{"formula": "chalcopyrite InCuTe2", "xc": "r2SCAN", "volume per atom [Å³ per atom]": 30.3, "measured": "volume 29.33 Å³/atom (diffraction)"}
{"formula": "CsLi2P", "sg": "Pmmn", "xc": "r²SCAN+rVV10", "volume per atom [Å³ per atom]": 24.7}